{"formula": "Nb3W", "sg": "Pm-3n", "case": "+2.25% shear strain between [001] and [110]", "xc": "hybrid DFT (HSE06)", "calculated electronic band gap [eV]": 0.00}
{"formula": "scheelite-type BaMoO4", "sg": "I4_1/a, No. 88", "case": "-0.75% biaxial strain in the (001) plane", "measured": "unstrained BaMoO4 (scheelite, I41/a): optical gap = 4.5 eV (powder, ball-milled 5 h at 500 rpm, crystallite size 24 nm, UV-Vis absorption)", "xc": "DFT (PBEsol)", "calculated electronic band gap [eV]": 4.07}
{"formula": "Mn2Fe2Ni", "sg": "I4mm, No. 107", "case": "-0.5% uniaxial strain along [001]", "xc": "hybrid DFT (HSE06)", "calculated electronic band gap [eV]": 0.00}
{"formula": "Bi8Pd3Rh", "sg": "C2/m, No. 12", "xc": "DFT (PBEsol)", "calculated electronic band gap [eV]": 0.00}
{"formula": "CsRb3Au2HCl", "sg": "Pm, No. 6", "xc": "hybrid DFT (HSE06)", "calculated electronic band gap [eV]": 3.00}
{"formula": "ReB2", "sg": "R-3m, No. 166", "xc": "DFT (r2SCAN)", "calculated electronic band gap [eV]": 0.00}
{"formula": "Sc2Cu3RhSi4", "sg": "C222, No. 21", "xc": "DFT (r2SCAN)", "calculated electronic band gap [eV]": 0.00}
{"formula": "berndtite (SnS2)", "sg": "P-3m1, No. 164", "measured": "band gap = 2.48 eV (2H polytype, hexagonal layered, single crystal, 0 K, FTIR optical absorption)", "xc": "HSE06+D3(BJ)", "calculated electronic band gap [eV]": 2.34}
{"formula": "WRu3Al2", "sg": "P4/mmm, No. 123", "case": "+1% biaxial strain in the (100) plane", "xc": "PBEsol+DMFT", "calculated electronic band gap [eV]": 0.00}
{"formula": "Hf2TiS2Se4", "sg": "P-3m1, No. 164", "xc": "HSE06+D3(BJ)", "calculated electronic band gap [eV]": 0.38}
{"formula": "PdPtSn2S8", "sg": "P-1, No. 2", "case": "+3.6% biaxial strain in the (100) plane", "xc": "HSE06+D3(BJ)", "calculated electronic band gap [eV]": 0.84}
{"formula": "Ba2STe", "sg": "R3m", "xc": "PBEsol0", "calculated electronic band gap [eV]": 3.05}